{"compound": "La5Nb2O12", "space_group": "No. 12", "method": "DFT-PBEsol", "minimum optical phonon frequency ω_min at the Γ point (imaginary modes negative) [cm⁻¹]": 85.95}
{"compound": "Sc2AgAl", "space_group": "No. 63", "system": "constrained to the Sc2AgZn lattice", "method": "r²SCAN+D3(BJ)-ATM", "electronic density of states near the Fermi level (within about 0.2 eV) [states/eV per atom]": 0.660}
{"compound": "Cd4MgZnSe5Te", "space_group": "No. 8", "system": "ε_biax = -1% in the (001) plane", "method": "DFT-PBEsol", "remark": "without LO-TO splitting", "highest Γ-point phonon frequency [cm⁻¹]": 297}
{"compound": "Ga2AlIn2As5", "space_group": "No. 160", "method": "TM", "electron band mass [m₀]": 0.04}
{"compound": "HfPt2In", "space_group": "No. 123", "method": "DFT (LDA)", "electronic density of states near the Fermi level (within about 0.2 eV) [states/eV per atom]": 0.461, "Fermi-surface average of vF [10⁵ m/s]": 5.233}
{"compound": "PbAg2Se2", "space_group": "No. 164", "method": "vdW-DF2", "remark": "doubtful", "hole conductivity effective mass (directional harmonic mean) [m₀]": 0.418}
{"compound": "Nb3Te", "space_group": "No. 223", "method": "DFT-PBEsol", "electronic density of states near the Fermi level (within about 0.4 eV) [states/eV per atom]": 0.529}
{"compound": "InGa4P4Sb", "space_group": "R3m", "system": "+6.75% shear strain between [11-20] and [1-100]", "method": "PET-MAD-S 1.6 (machine-learned potential)", "strain-induced change in total energy [meV/atom]": 13.72, "shearing stress (τ) [GPa]": 2.854}
{"compound": "Ti6In2O", "space_group": "No. 123", "method": "MACE-MPA-0 (machine-learned potential)", "V/N [Å3/atom]": 16.2}
{"compound": "Sc2ZnGeO6", "space_group": "No. 146", "method": "hybrid DFT (HSE06)", "theoretical VBM–CBM gap [eV]": 5.28}
{"compound": "Ba3Cu2Cd2As4", "space_group": "No. 164", "method": "DFT-PBEsol", "incompressibility [GPa]": 56}
{"compound": "CaCu2Te2", "space_group": "No. 164", "method": "hybrid DFT (HSE06)", "formation enthalpy [eV atom⁻¹]": -0.83}
{"compound": "MgZn5CdTe7", "space_group": "Cm", "method": "r²SCAN+rVV10", "V/N [Å3/atom]": 29.7}
{"compound": "NaLiSc2Se4", "space_group": "No. 82", "method": "DFT (r2SCAN)", "remark": "doubtful", "hole conductivity effective mass (directional harmonic mean) [m₀]": 3.020}
{"compound": "Ga3AsS2", "space_group": "No. 71", "method": "revTPSS", "remark": "doubtful: it includes the strain energy of another functional's geometry", "formation enthalpy [eV atom⁻¹]": -0.34}
{"compound": "Zr3CoAu5Al3", "space_group": "No. 44", "method": "hybrid DFT (HSE06)", "formation enthalpy [eV atom⁻¹]": -0.53}
{"compound": "LiCa2AsO", "space_group": "P4/mmm", "method": "DFT-PBEsol", "single-crystal elastic constant C13 [GPa]": 30.68, "single-crystal elastic constant C33 [GPa]": 118.8, "single-crystal elastic constant C44 [GPa]": 54.13, "ν (Hill average)": 0.183, "longitudinal sound speed in the polycrystalline material [km/s]": 6.437, "transverse sound velocity vt of the polycrystalline aggregate [km/s]": 4.011}
{"compound": "half-Heusler TiPtGe", "space_group": "F-43m", "system": "-1.6% biaxial strain in the (001) plane", "method": "PET-OMat-S (machine-learned potential)", "minimum optical phonon frequency ω_min at the Γ point (imaginary modes negative) [cm⁻¹]": 190.8}
{"compound": "ZnAl2O4 spinel", "space_group": "No. 227", "system": "under uniaxial strain of -2.25% in the [110] direction", "method": "rigid-ion Morse (force field)", "minimum optical phonon frequency ω_min at the Γ point (imaginary modes negative) [cm⁻¹]": 190.7}
{"compound": "ZnTiN2", "space_group": "P3m1", "method": "DFT (LDA)", "hole conductivity effective mass (directional harmonic mean) [m₀]": 0.407}
{"compound": "KIF2", "space_group": "No. 194", "method": "hybrid DFT (HSE06)", "unit cell dimension a [Å]": 4.424, "unit-cell parameter c [Å]": 12.61, "density ρ [g/cm³]": 3.169, "⟨dNN⟩ [Å]": 2.267, "shortest K nearest-neighbour distance [Å]": 2.762, "maximum first-shell bond length around potassium [Å]": 2.762}
{"compound": "CsNa2Bi", "space_group": "Pmmn", "system": "at 6 GPa", "method": "optB88-vdW", "V/N [Å3/atom]": 27.7}
{"compound": "La2Zn2Al4SiGe", "space_group": "Amm2", "method": "DFT-PBEsol", "formation enthalpy [eV atom⁻¹]": -0.48}
{"compound": "Ir4Ga3Ge", "space_group": "No. 123", "method": "SevenNet-l3i5 (machine-learned potential)", "remark": "without LO-TO splitting", "highest Γ-point phonon frequency [cm⁻¹]": 242}
{"compound": "SnSi3", "space_group": "No. 59", "system": "under uniaxial strain of -3% in the [010] direction", "method": "CAM-B3LYP", "theoretical minimum direct band gap [eV]": 3.660}
{"compound": "AgCuZnGeTe4", "space_group": "No. 82", "system": "ε_biax = +1.5% in the (001) plane", "method": "DFT-PBEsol", "minimum optical phonon frequency ω_min at the Γ point (imaginary modes negative) [cm⁻¹]": 40.95}
{"compound": "Nb3Au", "space_group": "Pm-3n", "method": "DFT (LDA)", "V/N [Å3/atom]": 16.9, "measured": "volume 17.56 Å³/atom (diffraction)"}
{"compound": "Ba2CaSe3", "space_group": "No. 164", "method": "DFT (r2SCAN)", "hole conductivity effective mass (directional harmonic mean) [m₀]": 0.546, "arithmetic mean of the Voigt and Reuss shear moduli [GPa]": 25.15, "isotropic Young's modulus in the Voigt–Reuss–Hill (VRH) scheme [GPa]": 62.98, "single-crystal elastic constant C11 [GPa]": 71.62, "single-crystal elastic constant C12 [GPa]": 23.89}
{"compound": "Pb3SSe2", "space_group": "C2/m", "method": "hybrid DFT (HSE06)", "theoretical minimum direct band gap [eV]": 0.825}
{"compound": "TaPd2Ni", "space_group": "No. 123", "method": "r²SCAN-L", "electronic density of states near the Fermi level (within about 0.2 eV) [states/eV per atom]": 1.364, "Fermi-surface average of vF [10⁵ m/s]": 1.931, "near-EF spin polarization [%]": 39.33, "highest spin moment of any atom [Bohr magnetons]": 0.330}
{"compound": "TaNbCuAl3", "space_group": "No. 160", "system": "under uniaxial strain of +2% in the [1-100] direction", "method": "DFT (r2SCAN)", "remark": "without LO-TO splitting", "highest Γ-point phonon frequency [cm⁻¹]": 533}
{"compound": "CaAg4P2", "space_group": "No. 65", "method": "vdW-DF-C09", "formation enthalpy [eV atom⁻¹]": -0.35}